trigonal ZnMg2O3 (P-3m1, trigonal), +2% biaxial strain in the (0001) plane, other dimensions held / PBEsol+U / theoretical band gap: 3.31 eV
monoclinic Ti3VSi2Ge2 (Pm, monoclinic) / vdW-DF-cx / density of states within about 0.2 eV of the Fermi level: 0.527 states/eV per atom
ZrTi2O6 (C222) / PBEsol / volume: 21.4 Å³/atom
monoclinic PNb2VO10 (Pm, monoclinic) / r²SCAN / energy of formation: -2.45 eV/atom
TaNb2W3 (Pm) / r²SCAN / lattice constant a: 3.223 Å / lattice constant b: 4.571 Å / lattice constant c: 7.045 Å / density: 15.09 g/cm³ / mean distance to the nearest neighbour: 2.753 Å
hexagonal Co3Zr3Ge2Si (P-6, hexagonal) / SevenNet-l3i5 (machine-learned potential) / shear modulus (Hill average): 57.60 GPa / Young's modulus (Hill average): 154.3 GPa / elastic constant C11: 216.2 GPa / elastic constant C12: 113.2 GPa / elastic constant C13: 139.9 GPa / elastic constant C33: 231.2 GPa
monoclinic VBiCs2O4 (C2, monoclinic) / r²SCAN / largest spin moment on one atom: 1.582 μB
B1 cadmium selenide / PBEsol / volume: 22.2 Å³/atom; vs lab value: CdSe (P63mc): volume = 28.05 Å³/atom (diffraction)